Crystal, Symmetry, System, Functional, Result, measured
B2 TiRu, Pm-3m, -, PBE, average volume per atom 15 Å^3/atom, volume 14.47 Å³/atom (diffraction)
Ti2CN, "Pmm2, no. 25", "uniaxially strained by +1.6% along [010], zero transverse strain", r²SCAN, average nearest-neighbor distance 2.179 Å; distance from carbon to the closest atom in its first coordination shell 2.175 Å; longest C bond length in the first coordination shell 2.198 Å, -
RuCo2NiSi8, "Cm, no. 8", under uniaxial strain of +2% in the [001] direction, GFN1-xTB (tight binding), "strain energy 1.418 meV atom⁻¹; uniaxial stress (+ tensile, − compressive) 1.408 GPa", -
ordered ZnS0.5Se0.5, "R3m, no. 160", -, PBE, average volume per atom 22 Å^3/atom, -
V3NbC4, Cmmm, -, PBE, average volume per atom 10 Å^3/atom, -
6H-SiC, P63mc, started as P63mc, PET-OMAD-S (machine-learned potential), average volume per atom 10 Å^3/atom, "volume 10.36 Å³/atom (6-layer polytype, diffraction)"
ordered Ge0.5Si0.5C, "P3m1, no. 156", "+2% biaxial strain parallel to (0001), zero out-of-plane strain", HSE06, computed lowest direct band-gap energy E_dir 4.138 eV, -
InNbO4, Cmmm, +1% biaxial strain in the (001) plane, MS2, computed bandgap energy 2.4 eV, -
magnesium sulphide, "P3m1, no. 156", +2% equibiaxial strain in (0001), HSE06@PBE, computed lowest direct band-gap energy E_dir 4.083 eV, -
Cu2ClI, P3m1, -, GFN1-xTB (tight binding), bulk elastic modulus 53 GPa, -
Sr4Ni6MoO16, Fmm2, -, PBE+U, max. atomic spin moment ms 2.040 μ_B, -
Fe11ZnO16, "P-4m2, no. 115", -, r²SCAN, max. atomic spin moment ms 4.120 μ_B, -